Computed values

## CrNaSe₂ (R3̄m), [0001]–[11̄00] shear strain: +3%
PET-OMat-S (machine-learned potential) results
remark: without LO-TO splitting
highest Γ-point phonon frequency: 255 cm-1

## Ge₇C (P3m1)
DFT-LDA results
elastic stiffness c44: 52.63 GPa

## HfZrS2Se2 (P-3m1), +1% biaxial strain in the (0001) plane
PET-OMAD-S+D3(BJ) (machine-learned potential) results
volume per atom: 21.7 Å3/atom

## CdZnS2 (R-3m)
DFT (PBE) results
volume per atom: 18.7 Å3/atom

## Os₃LuB₂ (P6/mmm), biaxial ε∥ = -0.8%, (101̄0) plane
r2SCAN meta-GGA results
average DOS within approximately ±0.2 eV of the Fermi level: 0.493 states/eV per atom
elastic strain energy: 2.444 meV per atom
average in-plane normal stress (+ tensile, − compressive): -3.711 GPa

## Hf₂TiSiO₈ (Pm)
r2SCAN meta-GGA results
directionally averaged hole effective mass (harmonic mean): 1.858 m₀

## ferric fluoride (Pm3̄m)
PBE+U results
volume per atom: 14.7 Å3/atom
measured: FeF3 (R-3c): volume = 12.98 Å³/atom (diffraction)

## Cu2ZnGeTe4 (I-42m), +1% biaxial strain in the (100) plane
PET-OMat-S (machine-learned potential) results
elastic strain energy: 0.977 meV per atom
average in-plane normal stress (+ tensile, − compressive): 0.564 GPa

## PtPd₂Fe (Pmmm), uniaxial [010] strain of -0.8%
DFT (PBEsol) results
unit-cell edge length a: 2.709 Å
cell length b: 3.796 Å
c-axis lattice parameter: 5.471 Å
D_calc: 13.69 g/cm3
average nearest-neighbor distance ⟨dNN⟩: 2.666 Å
shortest Pt–neighbor distance in the first coordination shell: 2.709 Å

## ZnLu₂S₄ (Fd3̄m)
PBEsol+D3(BJ) results
bulk modulus: 77 GPa

## Nb₃Ta₂ZrN₆ (C2/m)
r2SCAN meta-GGA results
remark: doubtful: the cell's symmetry or starting geometry may have kept it from a lower structure
average DOS within approximately ±0.4 eV of the Fermi level: 0.410 states/eV per atom

## ordered PdGe₀.₅Si₀.₅ (Pmc2₁)
SevenNet-0 (machine-learned potential) results
formation enthalpy: -0.51 eV atom⁻¹